Within LDA, HgZn2SeTe2 [I-4m2, no. 119] is found to have a ΔHf of -0.37 eV atom⁻¹.
Within GGA-PBEsol, CdZn2SSe2 [I-4m2, no. 119] (using the MgZn2SSe2 cell parameters) is found to have a calculated band gap of 1.11 eV.
Within r2SCAN+rVV10, TiNiGe [F-43m, no. 216] (using the TiPtGe cell parameters) is found to have a total magnetic moment per atom of 0.00 μ_B/atom.
Within GGA-PBEsol, w-BN [P63mc] (-1.6% biaxial strain in the (11-20) plane) is found to have a cell parameter a of 2.514 Å, a cell parameter along the c axis of 4.138 Å, a crystallographic density Dx of 3.603 g/cm^3, an average nearest-neighbour interatomic distance of 1.539 Å, a minimum first-shell distance around B of 1.539 Å and a distance from boron to the furthest atom in its first coordination sphere of 1.553 Å. Experiment gives unstrained BN (wurtzite, P63mc) a = 2.55, c = 4.219 Å (before annealing) and a density of 3.49 g/cm³ (296 K).
Li2O [Fm-3m] (-1% biaxial strain in the (001) plane) was studied in GGA-PBEsol (remark: without LO-TO splitting), where its maximum zone-center phonon frequency (no LO-TO splitting) equals 554 cm^-1. When unstrained Li2O (antifluorite, Fm-3m) is measured, the highest zone-centre phonon is 520 cm⁻¹ (powder, Raman spectroscopy).
InGa2AlAs4 [P-4m2, no. 115] was studied in HSE06@PBE, where its calculated direct band gap equals 1.153 eV.
Within GGA-PBEsol, TaNb2 [I4/mmm, no. 139] is found to have a mean ρ0 × λ over crystal directions of 4.512 10⁻¹⁶ Ω m², a (ρλ)_ab of 4.237 10⁻¹⁶ Ω m², a bulk resistivity × MFP, c direction of 5.187 10⁻¹⁶ Ω m², a Voigt-Reuss-Hill Poisson ratio ν_VRH of 0.386, a longitudinal sound velocity vl (polycrystalline) of 4.686 km s⁻¹ and a S-wave velocity of the polycrystalline material of 2.023 km s⁻¹.
Within GGA-PBE, ZnGeN2 (zinc germanium dinitride) [R-3m, no. 166] (-1.2% biaxial strain parallel to (0001)) is found to have a V/N of 9.8 Å³/atom. When unstrained ZnGeN2 (Pna21) is measured, the volume is 11.40 Å³/atom (diffraction).
InBN2 [P-4m2, no. 115] was studied in GGA-PBEsol, where its stiffness matrix element C13 equals 155.2 GPa, its stiffness matrix element C33 equals 429.8 GPa, its stiffness matrix element C44 equals 119.3 GPa, its Voigt-Reuss-Hill Poisson ratio ν_VRH equals 0.278, its longitudinal sound velocity vl (polycrystalline) equals 7.595 km s⁻¹ and its S-wave velocity of the polycrystalline material equals 4.210 km s⁻¹.
Within PBE+D3(BJ), cristobalite-type boron orthophosphate [I-4, no. 82] (under an applied pressure of 4.5 GPa) is found to have an electron effective mass of 0.64 m0.
Within GGA-PBEsol, CdPd [P-6m2, no. 187] is found to have a V/N of 16.7 Å³/atom. Experiment gives CdPd (P4/mmm) a volume of 16.64 Å³/atom (diffraction).
cubic zinc monosulfide (+3% biaxial strain parallel to (001)) was studied in PET-OMat-S (machine-learned potential), where its elastic strain energy equals 9.695 meV per atom and its average in-plane stress (σxx + σyy)/2 (tensile > 0) equals 2.474 GPa.
VGeSi [P4/nmm, no. 129] was studied in GGA-PBEsol, where its density of states N(E) averaged over approximately EF ± 0.2 eV equals 0.415 states/eV per atom, its Hill-averaged shear modulus GH equals 121.9 GPa, its VRH Young's modulus equals 292.5 GPa, its stiffness matrix element C11 equals 244.3 GPa, its stiffness matrix element C12 equals 154.8 GPa and its stiffness matrix element C13 equals 83.85 GPa.
Within GGA-PBEsol, Y2C (yttrium hypocarbide) [R-3m, no. 166] is found to have a (ρλ)_ab of 14.05 10⁻¹⁶ Ω m² and a bulk resistivity × MFP, c direction of 34.52 10⁻¹⁶ Ω m².
Ta [Im-3m] was studied in GGA-PBEsol, where its density of states N(E) averaged over approximately EF ± 0.2 eV equals 1.305 states/eV per atom, its average band velocity magnitude at EF equals 6.122 10⁵ m/s, its orientationally averaged unscreened plasma frequency equals 9.085 eV and its mean ρ0 × λ over crystal directions equals 4.133 10⁻¹⁶ Ω m². In the lab, it shows a plasma energy of 7.2 eV (295 K, Drude fit).
Within GGA-PBEsol, cubic SrF2 [Fm-3m] is found to have a Voigt-Reuss-Hill Poisson ratio ν_VRH of 0.298, a longitudinal sound velocity vl (polycrystalline) of 5.244 km s⁻¹, a S-wave velocity of the polycrystalline material of 2.814 km s⁻¹ and a Debye temperature ΘD from the average sound velocity of 371.4 K. Experimentally, it has a Poisson's ratio of 0.29 (cubic, 293 K, polycrystal average from single-crystal data), a longitudinal speed of sound of 5.21 km/s (fluorite, polycrystal), a transverse speed of sound of 2.857 km/s (fluorite, 298 K, Hill average of single-crystal constants, ultrasonic pulse) and a Debye temperature of 378 K (cubic, single crystal).
NbRuRhAl [P4mm, no. 99] was studied in r²SCAN, where its (ρλ)_ab equals 10.39 10⁻¹⁶ Ω m² and its bulk resistivity × MFP, c direction equals 12.29 10⁻¹⁶ Ω m².
KO3Br [R3m, no. 160] (under an applied pressure of 1.5 GPa) was studied in SevenNet-l3i5 (machine-learned potential), where its V/N equals 17.2 Å³/atom. When KO3Br (R3m) at ambient pressure is measured, the volume is 16.95 Å³/atom (diffraction).
MgZn2Se3 [I-4m2, no. 119] was studied in LDA, where its hole effective mass (harmonic mean over directions) equals 0.296 m0, its Hill-averaged shear modulus GH equals 24.08 GPa, its VRH Young's modulus equals 64.21 GPa, its stiffness matrix element C11 equals 106.0 GPa and its stiffness matrix element C12 equals 32.20 GPa.
Within GGA-PBEsol, ordered Nb0.5Ta0.5Mo [Fm-3m, no. 225] is found to have a crystallographic density Dx of 11.85 g/cm^3, an average nearest-neighbour interatomic distance of 2.767 Å, a cell parameter a of 6.390 Å and a Ta-site bond length averaged over the 8 nearest neighbours of 2.767 Å.
LiNiBC [P4/nmm, no. 129] (using the YNiBC cell parameters) was studied in GGA-PBEsol, where its density of states N(E) averaged over approximately EF ± 0.2 eV equals 0.698 states/eV per atom.
Within PBE+D3(BJ), zinc-blende boron monophosphide [F-43m, no. 216] (-1% [111] uniaxial strain) is found to have a calculated band gap of 1.12 eV. In experiments on unstrained BP (zinc blende, F-43m), the band gap is 2.0 eV.
PdPt3 [Pm-3m, no. 221] was studied in GGA-PBE (remark: doubtful: the average over energy may be far from the value at the Fermi level itself, and can even change the other way), where its density of states N(E) averaged over approximately EF ± 0.4 eV equals 1.519 states/eV per atom.
TiNb2N3 [P-6m2, no. 187] was studied in GGA-PBEsol, where its stiffness matrix element C33 equals 799.3 GPa, its stiffness matrix element C44 equals 168.5 GPa, its orientationally averaged unscreened plasma frequency equals 2.752 eV, its unscreened plasma energy in the basal plane equals 3.233 eV, its ωp ∥ c equals 1.345 eV and its mean ρ0 × λ over crystal directions equals 20.16 10⁻¹⁶ Ω m².